{"compound": "Sc₂OSSe", "space_group": "P6₃mc, No. 186", "method": "DFT-LDA", "electron effective mass [electron masses]": 0.44}
{"compound": "Zn6S5Se", "space_group": "P3m1", "method": "GGA-PBE", "theoretical widest gap near the Fermi level [eV]": 1.495, "theoretical gap between filled and empty levels [eV]": 1.495}
{"compound": "SnGeHf2O6", "system": "Zr substituting for Hf in a sheet, 1 in 6", "method": "LAK", "remark": "doubtful", "electron affinity [eV]": 2.71}
{"compound": "ZnCd₃S₂Se₂", "space_group": "Pm, No. 6", "method": "GGA-PBE", "volume [Å³ per atom]": 26.3}
{"compound": "GeSi₄C", "space_group": "Imm2, No. 44", "method": "GGA-PBEsol", "lattice constant a [Å]": 3.594, "lattice constant b [Å]": 3.599, "lattice constant c [Å]": 15.54, "density [g/cm³]": 3.255, "mean distance to the nearest neighbour [Å]": 2.173, "shortest distance between two atoms [Å]": 2.042}
{"compound": "WTiMoS₆", "space_group": "Cm, No. 8", "system": "nanosheet, 1 layer", "method": "optB88-vdW", "theoretical band gap [eV]": 0.32}
{"compound": "Na₂ReI₆", "space_group": "R3̄, No. 148", "system": "nanosheet, 1 layer", "method": "GGA-PBE", "ionization energy [eV]": 6.08}
{"compound": "GaAlN₂", "space_group": "Pmc2₁, No. 26", "system": "(010) face, 16.5 Å film", "method": "r²SCAN", "theoretical smallest direct gap [eV]": 2.717}
{"compound": "TaFe", "space_group": "Pm-3m", "method": "r²SCAN", "density of states within about 0.4 eV of the Fermi level [states/eV per atom]": 0.706, "spin polarisation near the Fermi level [%]": 50.01, "shear modulus (Hill average) [GPa]": 82.85, "Young's modulus (Hill average) [GPa]": 219.0, "largest spin moment on one atom [μB]": 1.614, "energy of mixing from Ta and Fe in the Im-3m structure [meV/atom]": -41.16, "experiment": "Ta0.5Fe0.5 (alloy, R-3m): Young's modulus 271 GPa (nanoindentation)"}
{"compound": "HfZr₂N₃", "space_group": "P3̄m1, No. 164", "method": "PET-OMAD-S (machine-learned potential)", "shear modulus (Hill average) [GPa]": 141.2, "Young's modulus (Hill average) [GPa]": 356.6, "elastic constant C11 [GPa]": 427.1, "elastic constant C12 [GPa]": 140.4, "elastic constant C13 [GPa]": 185.2, "elastic constant C33 [GPa]": 380.4}
{"compound": "GeSb₂Se₂Te₂", "space_group": "R3m, No. 160", "method": "rev-vdW-DF2", "lattice constant a [Å]": 4.152, "lattice constant c [Å]": 40.05}
{"compound": "low quartz (silicon(IV) oxide)", "system": "(0001) face, 7.3 Å film", "method": "GGA-PBEsol", "mean distance to the nearest neighbour [Å]": 1.588, "distance between the film's outermost nuclei [Å]": 6.444, "shortest distance between two atoms [Å]": 1.524}
{"compound": "Mg3Zn2O5", "space_group": "C2/m", "system": "(100) surface, 12.8 Å film", "method": "SevenNet-l3i5 (machine-learned potential)", "surface energy [J/m²]": 2.15}
{"compound": "Mg₃CdZn₂O₆", "space_group": "P3m1, No. 156", "system": "N(O) (next to 3 Cd and 1 Mg), 16.7% N", "method": "DFT-LDA", "theoretical widest gap near the Fermi level [eV]": 0.491, "theoretical gap between filled and empty levels [eV]": 0.000}
{"compound": "Na₃Li₃ZnGa₂", "space_group": "Cm, No. 8", "method": "AM05", "remark": "doubtful: it includes the strain energy of another functional's geometry", "formation energy [eV per atom]": 0.01}
{"compound": "In2AlGaO6", "space_group": "R3", "method": "RPBE+D3", "volume [Å³ per atom]": 11.3}